DFT results

When the rubidium chromium sulfide RbCrS2 (space group R3m, #160) (-2% biaxial strain in the (10-10) plane) is calculated with HSE06, the largest atomic spin magnetic moment is 3.031 μB, the strain-induced change in total energy is 7.022 meV per atom and the average in-plane stress (tensile positive) is -2.674 GPa.

When the gadolinium scandium oxide GdScO3 (space group Pnma, #62) (-1% uniaxial strain along [001]) is calculated with BEEF-vdW, the largest atomic spin magnetic moment is 6.759 μB.

When the lithium strontium copper fluoride LiSrCuF6 (space group P312, #149) (+1.5% uniaxial strain along [1-100]) is calculated with WC, the largest atomic spin magnetic moment is 1.114 μB.

We ran rMS-RPBEl on GeCu2O4 (space group Fddd, #70) and found that its largest atomic spin magnetic moment is 0.655 μB. Measurements on GeCu2O4 (I41/amd) find an ordered moment of 0.89 μB (for Cu, 2 K, neutron powder diffraction).

When the scandium vanadium oxide Sc2V2O7 (space group C2/m, #12) is calculated with PBEsol, the largest atomic spin magnetic moment is 0.770 μB.

We ran HSE06 on TaIrCoAl intermetallic (space group R3m, #160) (-3% biaxial strain in the (110) plane, other dimensions held) and found that its largest atomic spin magnetic moment is 1.759 μB.

When Ba2LaRuO6 (space group R-3) (+0.75% biaxial strain in the (0001) plane) is calculated with HISS (remark: not the ground state), the largest atomic spin magnetic moment is 1.982 μB, the strain-induced change in total energy is 1.130 meV per atom and the average in-plane stress (tensile positive) is 1.575 GPa. Experimentally, unstrained Ba2LaRuO6 (P-1) has an ordered moment of 1.96 μB (powder, for Ru, neutron diffraction).

We ran RS-DDH on Rb2MnCl4Br2 (space group I4/mmm, #139) and found that its largest atomic spin magnetic moment is 3.340 μB.

We ran vdW-DF2 on the magnesium vanadium iodide Mg2VI6 (space group P-31m, #162) and found that its largest atomic spin magnetic moment is 2.618 μB.

We ran r2SCAN on Mo6CoCu intermetallic (space group Pm-3, #200) (remark: doubtful) and found that its largest atomic spin magnetic moment is 1.660 μB.

We ran PBEsol on TiIrCoAl intermetallic (space group F-43m, #216) and found that its largest atomic spin magnetic moment is 0.933 μB, its Poisson's ratio (Voigt–Reuss–Hill average) is 0.309, its isotropic aggregate V_P is 5.812 km s⁻¹, its S-wave velocity of the polycrystalline material is 3.056 km s⁻¹ and its Θ_D (elastic) is 430.8 K.

We ran HSE06 on Ca2NiPd (space group Fm-3m) (on the lattice of Ca2PtPd) (remark: doubtful) and found that its largest atomic spin magnetic moment is 0.611 μB.

When PbRuTeO6 (space group P312, #149) (-2% biaxial strain in the (0001) plane) is calculated with LDA, the largest atomic spin magnetic moment is 1.351 μB.

We ran rVV10 on orthorhombic CuGeO3 (-0.5% uniaxial strain along [010]) (remark: not the ground state) and found that its largest atomic spin magnetic moment is 0.646 μB, its strain-induced change in total energy is 0.264 meV per atom and its uniaxial stress σ (positive in tension) is -1.369 GPa.

We ran HSE06 on the iron tantalum oxide FeTaO4 (space group I-4m2, #119) (-3.6% biaxial strain in the (001) plane, other dimensions held) (remark: doubtful: the result may have an error that comes from the set-up or the analysis) and found that its largest atomic spin magnetic moment is 4.057 μB. In the lab, unstrained FeTaO4 (P42/mnm) shows an ordered moment of 2.96 μB (for Fe, 77 K).

When the vanadium gallium oxide V3GaO8 (space group Cm, #8) (-1.2% uniaxial strain along [010]) is calculated with r2SCAN+D3(BJ), the largest atomic spin magnetic moment is 0.759 μB, the strain-induced change in total energy is 1.220 meV per atom and the uniaxial stress σ (positive in tension) is -2.952 GPa.